1. SrPdAlSi2 (I-4m2): LDA formation energy -0.66 eV/atom
2. Cs1 F1 H1 (C2/m), under uniaxial strain of -0.75% in the [100] direction: r2SCAN lowest optical phonon at the zone centre (negative if imaginary) 33.85 cm⁻¹, mean electronic relative permittivity 2.067, long-wavelength refractive index (mean over directions) 1.438
3. Cu1 In1 (P6<sub>3</sub>/mmc), at p = 10 GPa: AM05 volume 16.7 Å³/atom
4. In2GaF5 (I4mm), -1% uniaxial strain along [110]: rVV10 lowest optical phonon at the zone centre (negative if imaginary) 38.09 cm⁻¹
5. Ba1 F4 Ge1 (P4/mmm): PBEsol hole mass (harmonic mean over directions) 2.383 m_e
6. Al4 As2 In1 P3 (R3m): GFN1-xTB (tight binding) (remark: without LO-TO splitting) highest zone-center phonon frequency 435 cm-1
7. Ga4AlAs2N3 (P1): PET-OMat-S+D3(BJ) (machine-learned potential) formation energy -0.42 eV/atom
8. Ba1 Co1 P2 Pt1 (I-4m2): r2SCAN (remark: without LO-TO splitting) highest zone-center phonon frequency 351 cm-1
9. chalcopyrite CuGaTe<sub>2</sub>, under uniaxial strain of -3% in the [110] direction: HSE06 calculated smallest direct gap 1.249 eV, energy relative to the unstrained cell 5.885 meV/atom, uniaxial stress, positive in tension -2.298 GPa; vs measured: unstrained CuGaTe2 (I-42d): band gap 1.2 eV
10. Al2 Lu1 Si2 (P-3m1), biaxial ε<sub>∥</sub> = -0.8%, (0001) plane: r2SCAN density of states within about 0.2 eV of the Fermi level 0.289 states/eV per atom, energy relative to the unstrained cell 1.240 meV/atom, mean in-plane stress, positive in tension -1.379 GPa
11. Hf2 Se4 Te2 Ti1 (C2/m): rVV10 lowest optical phonon at the zone centre (negative if imaginary) 47.44 cm⁻¹
12. Pt4 S3 Se1 (I-42m): SG4 mean electron effective mass 1.01 m_e
13. Al1 Fe1 Ni1 Ti1 (F-43m): EAM (force field) lowest optical phonon at the zone centre (negative if imaginary) 190.0 cm⁻¹
14. As2 Ga4 P1 Sb1 (P-4m2): r2SCAN-L hole mass (harmonic mean over directions) 0.105 m_e
15. MoAl (Pmma), on the lattice of MoPt: LDA density of states within about 0.2 eV of the Fermi level 0.574 states/eV per atom, mean Fermi velocity 5.362 10⁵ m/s
16. Cd1 Hg1 Se2 (Cm): r2SCAN lattice constant a 16.09 Å, lattice constant b 4.360 Å, lattice constant c 7.530 Å, density 6.691 g/cm³, mean distance to the nearest neighbour 2.661 Å, β of the conventional cell 117.8 °
17. Ge2 N2 O1 (Cmc2<sub>1</sub>): HSE06+BSE refractive index at 589 nm with excitons 2.105; vs measured: Ge2 N2 O1 (phase not stated): refractive index 1.8 (film, GeO2 layer nitrided by long ammonia anneal)
18. Ni2 P2 Zr1 (I4/mmm), biaxial ε<sub>∥</sub> = -0.5%, (100) plane: r2SCAN volume 12.8 Å³/atom
19. SrPd2GaP (I4mm): HSE06 (remark: without LO-TO splitting) highest zone-center phonon frequency 264 cm-1
20. Be1 Mn2 O3 (Imm2): r2SCAN+rVV10 (remark: not the ground state) formation energy -2.13 eV/atom
21. Nb1 Sb1 W2 (P4<sub>2</sub>/mmc), cell parameters taken from Ta<sub>2</sub>NbSb: SOGGA11 density of states within about 0.2 eV of the Fermi level 0.624 states/eV per atom
22. Ir6Zn3ZrAl2 (Immm): OFR2 density of states within about 0.4 eV of the Fermi level 0.239 states/eV per atom
23. Cu3 Rh1 (Cmmm): PET-OMat-S (machine-learned potential) lowest optical phonon at the zone centre (negative if imaginary) 82.86 cm⁻¹
24. Cu1 Hf1 P2 (P4/nmm): PBEsol volume 14.4 Å³/atom
25. tetragonal perovskite SrHfO<sub>3</sub>, biaxial ε<sub>∥</sub> = +1.5%, (100) plane: r2SCAN static dielectric constant 37.5; vs measured: unstrained SrHfO3 (Pnma): static permittivity 19 (approximate value)
26. Ca2ZnPtN (P4/mmm): PET-OMat-S (machine-learned potential) volume 18.6 Å³/atom
27. Ga2STe2 (I41md): PBEsol (remark: doubtful) mean electronic relative permittivity 7.555, long-wavelength refractive index (mean over directions) 2.749
28. WHfVO6 (P312): r2SCAN (remark: not the ground state) elastic constant C44 172.1 GPa, largest spin moment on one atom 2.017 μB, Poisson's ratio (Hill average) 0.275, longitudinal speed of sound in a polycrystal 6.813 km/s, transverse speed of sound in a polycrystal 3.798 km/s, elastic Debye temperature 565.1 K
29. Ge3 N8 Si3 (Cc): r2SCAN mean distance from Si to its 4 nearest neighbours 1.738 Å, mean distance from Ge to its 4 nearest neighbours 1.836 Å
30. Y2C3N6 (C2/m): SG4 (remark: doubtful: it includes the strain energy of another functional's geometry) formation energy -0.79 eV/atom
31. O6 Sc2 Zn3 (R3m): r2SCAN volume 12.1 Å³/atom
32. Ag2Al2STeSe2 (C2), +1% biaxial strain in the (001) plane: PBEsol calculated band gap 1.11 eV